Simulation summary

compound	symmetry	case	expt.	theory	V/N [Å^3/atom]
4H-Ag	-	initial space group P63/mmc	volume = 18.04 Å³/atom (diffraction)	DFT (PBEsol)	16.7
LiVS2	C2/m	-	LiVS2 (P-3m1): volume = 15.19 Å³/atom (diffraction)	PET-OMat-S (machine-learned potential)	14.8